Computed values

Within TPSS, Ag1 Co4 Pd1 (F-43m) is found to have a magnetic moment per atom of 1.2 μ_B/atom.

Ti2NbMo5 (P42/mmc) was studied in optB88-vdW (remark: doubtful: it includes the strain energy of another functional's geometry), where its E<sub>form</sub> equals -0.1 eV/atom.

Within PBEsol+U, wolframite-type MnMoO<sub>4</sub> (P2/c) is found to have a maximum local spin moment of 4.487 μ_B.

Within MS-PBEl, Ta7Ni (I4/mmm) is found to have a calculated bandgap of 0.0 eV.

Within r2SCAN+rVV10, Mo2VSe2Te4 (P3m1) (+1% biaxial strain in the (0001) plane) is found to have a magnetic moment per atom of 0.1 μ_B/atom.

Hg5 Se5 Te1 Zn1 (P3) (constrained to the Cd<sub>5</sub>ZnSe<sub>5</sub>Te lattice) was studied in r2SCAN, where its mean nearest-neighbour distance equals 2.590 Å and its average distance from the Hg site to its 4 nearest neighbors equals 2.696 Å.

Within rMS-RPBEl, Ir1 Ni2 Si4 V2 (P3m1) (-2% axial strain in the [0001] direction) is found to have a calculated bandgap of 0.0 eV.

Within r2SCAN, Cd1 Ga2 La3 Rh2 (Amm2) (constrained to the La<sub>3</sub>Rh<sub>2</sub>InGa<sub>2</sub> lattice) is found to have a calculated bandgap of 0.0 eV.

Within PBEsol, Cd2 O8 Ru3 (C2/m) is found to have a magnetic moment per atom of 0.0 μ_B/atom.

Ag1 Ga1 S2 (P3m1) was studied in PET-OMat-S (machine-learned potential), where its volume equals 19 Å3/atom. Experimentally, Ag1 Ga1 S2 (I-42d) has a volume of 21.30 Å³/atom (diffraction).

Within PET-OMAD-S (machine-learned potential), Hg2 Mg1 S1 Te2 (Cm) (at 1 GPa) is found to have a volume of 30 Å3/atom.

Within HISS, Co2 Fe1 Zn1 (Fm-3m) is found to have a magnetic moment per atom of 1.7 μ_B/atom.

B4 P5 Sb1 (R3m) was studied in PET-MAD-S 1.6 (machine-learned potential), where its E<sub>form</sub> equals -0.2 eV/atom.

Within PET-OMat-S (machine-learned potential), Pt2 Si4 Zr3 (C2/m) ((010) in-plane biaxial strain of -0.75%) is found to have an E<sub>strained</sub> − E<sub>unstrained</sub> of 1.304 meV atom⁻¹ and an avg. in-plane stress (+ = tension) of -1.649 GPa.

ordered Sn<sub>0.5</sub>Ge<sub>0.5</sub>Se<sub>0.5</sub>Te<sub>0.5</sub> (Pmmm) was studied in rSCAN (remark: doubtful: it includes the strain energy of another functional's geometry), where its E<sub>form</sub> equals -0.1 eV/atom.

Within r2SCAN, ordered Zn<sub>0.4</sub>Hg<sub>0.6</sub>S<sub>0.4</sub>Te<sub>0.6</sub> (Cm) is found to have an E<sub>form</sub> of -0.4 eV/atom.

Fe2 Ir1 Zn1 (Cmmm) (++− spin pattern) was studied in HSE06, where its density of electronic states g(E) within roughly 0.4 eV on either side of the Fermi level equals 0.346 states/eV per atom, its degree of spin polarisation around E<sub>F</sub> equals 0.01 % and its maximum local spin moment equals 3.197 μ_B.

InSb4Te7 (P-3m1) was studied in r2SCAN+D3(BJ), where its volume equals 32 Å3/atom.

C8 Cr1 Ta4 W1 Zr2 (P-1) ((001) in-plane biaxial strain of -1.5%) was studied in HSE06, where its magnetic moment per atom equals 0.1 μ_B/atom.

Ge1 Ni1 Zr1 (Pnma) (+3% axial strain in the [100] direction) was studied in PBEsol+DMFT, where its long-time d-shell moment in the paramagnet (maximum over sites) equals 0.029 μ_B, its largest equal-time local magnetic moment of any d shell equals 1.014 μ_B and its QP mass enhancement equals 1.166.

Se3 Te5 Ti3 V1 (P3m1) was studied in r2SCAN+rVV10, where its E<sub>form</sub> equals -0.8 eV/atom.

Within optB88-vdW, RuRh (P-3m1) is found to have a density of electronic states g(E) within roughly 0.2 eV on either side of the Fermi level of 1.179 states/eV per atom.

Within HSE06, Tl2VSCl5 (I4mm) (on the lattice of Tl2TaSCl5) is found to have a calculated bandgap of 2.1 eV.

Within HSE06, F4 Gd3 S2 (I4/mmm) (+3% axial strain in the [001] direction) is found to have a density of electronic states g(E) within roughly 0.2 eV on either side of the Fermi level of 0.142 states/eV per atom, a degree of spin polarisation around E<sub>F</sub> of 48.96 %, a maximum local spin moment of 7.035 μ_B, an E<sub>strained</sub> − E<sub>unstrained</sub> of 5.430 meV atom⁻¹ and a uniaxial tensile stress (negative in compression) of 3.284 GPa.

Within LDA (VWN), Al1 Ge1 Hf1 (Cmcm) ((001) in-plane biaxial strain of +1.5%) is found to have a density of electronic states g(E) within roughly 0.2 eV on either side of the Fermi level of 0.423 states/eV per atom.

Within HSE06, Al1 Bi1 Cu2 Se4 (I-42m) (constrained to the Cu<sub>2</sub>TlAlSe<sub>4</sub> lattice) is found to have a calculated E<sub>g</sub> (direct) of 1.587 eV.

O6 Pb2 Sn1 Zr1 (Pm) was studied in PBEsol, where its calculated bandgap equals 2.5 eV.

Within PBEsol, Cr3 Ge2 V3 (Pmm2) (+3% [010]/[001] shear strain) is found to have a calculated bandgap of 0.0 eV.

Within PBEsol, Ca2ZnGe (Fm-3m) is found to have a frequency of the lowest Γ-point optical mode (negative values denote imaginary frequencies) of 96.59 cm⁻¹.

Ga2 Se4 Zn1 (Fd-3m) (-4.5% [110] uniaxial strain, lateral dimensions fixed) was studied in N12, where its E<sub>strained</sub> − E<sub>unstrained</sub> equals 18.78 meV atom⁻¹ and its uniaxial tensile stress (negative in compression) equals -6.064 GPa.

Fe5Co3 (I4/mmm) was studied in SCAN+rVV10 (remark: doubtful: it includes the strain energy of another functional's geometry), where its E<sub>form</sub> equals -0.2 eV/atom.

Within HSE06, Bi1 Hg1 Sb1 (C2/m) (remark: doubtful: it includes the strain energy of another functional's geometry) is found to have an E<sub>form</sub> of 0.1 eV/atom.